At the GGA-PBEsol level, Ti4C3 [R-3m] (+1.5% biaxial strain in the (10-10) plane) shows a lattice parameter a of 3.477 Å, a c-axis length of 24.58 Å, a D_calc of 4.329 g/cm³, an average nearest-neighbor distance ⟨d_NN⟩ of 2.063 Å, a shortest C–X distance (X in the first shell) of 2.028 Å and a longest C bond length in the first coordination shell of 2.240 Å.

At the GGA-PBEsol level, anatase-type ZrO2 shows a volume per atom of 14.2 Å3/atom. In experiments on ZrO2 (P21/c), the volume is 11.73 Å³/atom (298 K, diffraction).